First-principles data

GGA-PBEsol predicts that NiAs-type SnCu (P63/mmc) (-4.5% uniaxial strain along [0001]) has an atomic volume of 17.9 Å^3/atom. In the lab, unstrained SnCu (P63/mmc) shows a volume of 19.33 Å³/atom (diffraction).
GGA-PBE predicts that B2 RuSi (at a pressure of 4.5 GPa) has an atomic volume of 12.4 Å^3/atom.
rigid-ion Morse (force field) predicts that BaSrZr2O6 (barium strontium zirconium oxide) (P4/mmm) (P4/mmm ordering, 33% unlike pairs) has an atomic volume of 14.6 Å^3/atom.
GGA-PBEsol predicts that Ta3WC4 (R-3m) (+2% uniaxial strain along [0001]) has an atomic volume of 10.9 Å^3/atom.
GGA-PBE gives Heusler VFe2Al (biaxial ε∥ = +1%, (110) plane) an atomic volume of 11.8 Å^3/atom.
GGA-PBEsol predicts that Pb2SnTiS6 (Amm2) (at 2 GPa) has an atomic volume of 22.8 Å^3/atom.
PBE+SOC gives fcc Rh (at a pressure of 15 GPa) an atomic volume of 13.4 Å^3/atom. As measured, Rh (Fm-3m) at ambient pressure has a volume of 13.75 Å³/atom (diffraction).
Stillinger-Weber (force field) gives ZnTe (P63mc) (-0.75% uniaxial strain along [11-20]) an atomic volume of 28.3 Å^3/atom. Measurements on unstrained ZnTe (F-43m) find a volume of 28.22 Å³/atom (diffraction).